First-principles data

Bi2O2Se in I4/mmm; AM05; calculated minimum direct energy gap 1.440 eV
ordered Rb2Se0.5S2.5 in #8; HSE06; calculated minimum direct energy gap 2.258 eV
K2PbHfTe4 in #10, 2 GPa; r2SCAN+rVV10; calculated minimum direct energy gap 0.532 eV
AgAlS2 in #115; HSE06; calculated minimum direct energy gap 2.693 eV [experimental value: AgAlS2 (I-42d): band gap 3.19 eV (single crystal, 300 K, thermoreflectance)]
BaZrS3 in C2/m; HSEsol; calculated minimum direct energy gap 0.963 eV [experimental value: BaZrS3 (Pnma): band gap 1.88 eV (powder, diffuse reflectance)]
RbAg2F3 in #71; HSE06; calculated minimum direct energy gap 3.248 eV
stibnite-type Bi2S3, biaxial ε_∥ = +0.75%, (100) plane; sX-LDA; calculated minimum direct energy gap 1.706 eV [experimental value: Bi2S3 (Pnma): smallest direct gap 1.7 eV (electrodeposited film)]
PbZn4SSe4 in R3m; evGW0@PBEsol; calculated minimum direct energy gap 1.639 eV
Ba2HfS4 in #139, biaxial ε_∥ = -0.75%, (001) plane; HISS+SOC; calculated minimum direct energy gap 2.123 eV
Li2BaSrSb2 in #115; HSE06; calculated minimum direct energy gap 2.129 eV; harmonic average of the effective mass of holes over crystal directions 1.045 m0
Ag2NaAsSe4 in #82; HSEsol; calculated minimum direct energy gap 1.270 eV
CdAl2SeTe3 in P1, -1.5% uniaxial strain along [010]; HSE06; calculated minimum direct energy gap 2.519 eV
HgIn4As4Se in #160, same cell size and shape as HgIn4As4S; HISS; calculated minimum direct energy gap 0.796 eV
PbCdSe2 in #160, same cell size and shape as HgCdSe2; vdW-DF2; calculated minimum direct energy gap 1.197 eV
BaAsH in #160, same cell size and shape as BaPH; r2SCAN0; calculated minimum direct energy gap 2.611 eV
Sb2Se2Te in #160, uniaxial strain ∥ [1-100]: -2.4%; rMGGAC; calculated minimum direct energy gap 0.692 eV
CaMoN2 in P63/mmc; HSE06; calculated minimum direct energy gap 1.715 eV
MgSnO3 in #62; r2SCAN; calculated minimum direct energy gap 3.058 eV
GaBNAs in #26; r2SCAN+SOC (remark: doubtful: the gap is so narrow that the bands may be crossed or inverted); calculated minimum direct energy gap 0.111 eV
PbSi4C5 in #160; HSE06; calculated minimum direct energy gap 1.992 eV
BaSr4N2O2 in #12; r2SCAN+D3(BJ); calculated minimum direct energy gap 0.956 eV
ordered Mg0.5Zn0.5O in #156, biaxial ε_∥ = +1%, (0001) plane; HSE06; calculated minimum direct energy gap 3.351 eV [experimental value: Mg0.5Zn0.5O (alloy, P63mc): band gap 4.5 eV (film)]
CdSe in #160; TASK; calculated minimum direct energy gap 2.050 eV [experimental value: CdSe (P63mc): band gap 1.73 eV (bulk)]
In3AlN4 in P-43m, -1% biaxial strain in the (001) plane; HSE06; calculated minimum direct energy gap 1.576 eV
ordered PbS0.2Se0.8 in #160, same cell size and shape as Hg5SSe4; HISS; calculated minimum direct energy gap 0.708 eV
half-Heusler TiPtGe in F-43m, +0.8% biaxial strain in the (001) plane; GW (G0W0 from PBE); calculated minimum direct energy gap 2.135 eV
CsYO2 in #194; HSE06; calculated minimum direct energy gap 4.421 eV
ottemannite Sn2S3, biaxial ε_∥ = -1.5%, (001) plane; rVV10; calculated minimum direct energy gap 0.579 eV
CaZnOS in #186; SCAN0; calculated minimum direct energy gap 5.067 eV [experimental value: band gap 3.7 eV (experimental value quoted from Sambrook et al. 2007)]
ZrSe2I2 in #12, biaxial ε_∥ = -1%, (001) plane; GW (G0W0 from r2SCAN); calculated minimum direct energy gap 2.325 eV
Sc2ZnSnN4 in Pm; r2SCAN; calculated minimum direct energy gap 1.277 eV
WO3 in #129, +3% shear, axes [001] and [110]; HSE06; calculated minimum direct energy gap 1.770 eV; E_strained − E_unstrained 2.378 meV atom⁻¹; shear stress σ_s 1.829 GPa [experimental value: unstrained WO3 (P21/c): smallest direct gap 3.5 eV (direct optical gap, photoelectrochemical)]